Simulation summary

PbTe (lead telluride), 2D sheet by DFT (PBEsol) => ΔHf -0.25 eV/atom
MoWS4 [P-6m2, No. 187] by r2SCAN meta-GGA (remark: doubtful: it includes the strain energy of another functional's geometry) => ΔHf -0.93 eV/atom
Pt2NiAg2Cu7 [Pmm2, No. 25] by SevenNet-l3i5 (machine-learned potential) => ΔHf -0.04 eV/atom
Ag2PbPI [P3m1] by rev-vdW-DF2 => ΔHf -0.15 eV/atom
NbSiC2 [P63mc, No. 186] by revPBE (remark: doubtful: it includes the strain energy of another functional's geometry) => ΔHf 0.10 eV/atom
AuCu3 [R-3m, No. 166] by DFT (PBE) (remark: doubtful: it includes the strain energy of another functional's geometry) => ΔHf 0.08 eV/atom [measured: AuCu3 (Pm-3m): formation enthalpy = -29 kJ/mol (320 K)]
Mo3S5Se, sheet by PET-OMAD-S (machine-learned potential) => ΔHf -0.92 eV/atom
La2RuAlO6 [P4/mmm, No. 123] by DFT (PBEsol) => ΔHf -2.76 eV/atom
MoIr2B4 [Immm, No. 71] by DFT-LDA (remark: doubtful: it includes the strain energy of another functional's geometry) => ΔHf -0.21 eV/atom
Pb2BiNbO6 [P4/mmm, No. 123] by DFT (PBEsol) => ΔHf -1.48 eV/atom
K2NbBiO6 [Fm-3m, No. 225] by revPBE => ΔHf -1.60 eV/atom
Cs2Ag2Br3Cl3 [Fmm2, No. 42] by DFT (PBEsol) => ΔHf -1.12 eV/atom
Al2B4N5Sb [Amm2, No. 38] by PET-MAD-S 1.6+D3(BJ) (machine-learned potential) => ΔHf -0.19 eV/atom
InSbSTe2 [R3m, No. 160] by PBE+D3(BJ) => ΔHf -0.27 eV/atom
NbSF2 [P4/mmm, No. 123] by MS2 => ΔHf -2.00 eV/atom
SnSiC2 [I-42d, No. 122] by PET-MAD-S 1.6 (machine-learned potential) => ΔHf 0.25 eV/atom
low kalsilite (KAlSiO4) by SCAN => ΔHf -3.10 eV/atom [measured: formation enthalpy = -2131.4 kJ/mol, or -3.1557 eV/atom (kalsilite, 298.15 K)]
Ni2AuIn2 [P3m1, No. 156] by rev-vdW-DF2 (remark: doubtful: it includes the strain energy of another functional's geometry) => ΔHf -0.14 eV/atom
Pb3Mg3S2Se4 [P4mm] by DFT (PBE) => ΔHf -0.83 eV/atom
Zr3W3C5 [Cm, No. 8] by DFT (PBEsol) => ΔHf -0.53 eV/atom
AgAlSTe [R3m, No. 160] by DFT (PBEsol) => ΔHf -0.37 eV/atom
CsBiF4 [R-3m, No. 166] by r2SCAN meta-GGA => ΔHf -2.75 eV/atom
Mg3CdCu4O8 [Pm, No. 6] by DFT (PBEsol) => ΔHf -1.32 eV/atom
NiCo2Te4 [Fd-3m, No. 227] by r2SCAN meta-GGA => ΔHf -0.21 eV/atom
Zr3MoN2 [Imm2, No. 44] by DFT (PBE) => ΔHf -1.05 eV/atom
CuAl2-type Ta2Ni by DFT (PBE) (remark: doubtful: it includes the strain energy of another functional's geometry) => ΔHf -0.24 eV/atom
NaBaZrTaO6 [F-43m, No. 216] by optB88-vdW => ΔHf -3.33 eV/atom
KCrGe3O8 [P-1, No. 2] by PBE+U => ΔHf -2.14 eV/atom
CdZn4Se5 [I-4m2] by DFT (PBEsol) => ΔHf -0.64 eV/atom
In2GaAlSe6 [Cm] by DFT-LDA => ΔHf -0.53 eV/atom
RbBr2Cl [P4/mmm, No. 123] by DFT (PBE) => ΔHf -1.08 eV/atom
NiFe [R-3m, No. 166] by MACE-MPA-0 (machine-learned potential) => ΔHf 0.02 eV/atom